WICl2 (Ama2) by r2SCAN+U → volume 28.4 Å³ per atom
La2Dy4O9 (Cm) by DFT-r2SCAN → volume 14.8 Å³ per atom
dicobalt silicide (Co2Si) (Fm-3m) by DFT-PBE → volume 12.2 Å³ per atom [measured: Co2Si (Pnma): volume = 10.89 Å³/atom (diffraction)]
PrMg8Pt (P4/m) by DFT-r2SCAN → volume 22.4 Å³ per atom
LiVO2 (P63/mmc) by DFT-r2SCAN → volume 8.1 Å³ per atom
iron oxybromide (FeOBr) (P21/c) by r2SCAN+rVV10 → volume 20.7 Å³ per atom
SrFeP (P63/mmc) by DFT-r2SCAN → volume 21.7 Å³ per atom
Rh2NbIn (Fm-3m) by DFT-r2SCAN → volume 16.3 Å³ per atom
SrBeC4 (R32) by DFT-r2SCAN → volume 18.9 Å³ per atom
Hf3TaB4 (Pmm2) by DFT-r2SCAN → volume 12.4 Å³ per atom
Li13Ga5 (Amm2) by DFT-PBE → volume 15.9 Å³ per atom
BAsO3 (R3c) by r2SCAN+rVV10 → volume 12.9 Å³ per atom
lead(II) oxide (PbO) (Cmce) by rev-vdW-DF2 → volume 22.4 Å³ per atom [measured: PbO (P4/nmm): volume = 19.64 Å³/atom (2 K, diffraction)]
Ba3Tm2O6 (Cmcm) by DFT-HSE06 → volume 18.1 Å³ per atom
PdZnAs (P-62m) by DFT-r2SCAN → volume 16.6 Å³ per atom
CuBS2 (Pna21) by DFT-PBE → volume 14.3 Å³ per atom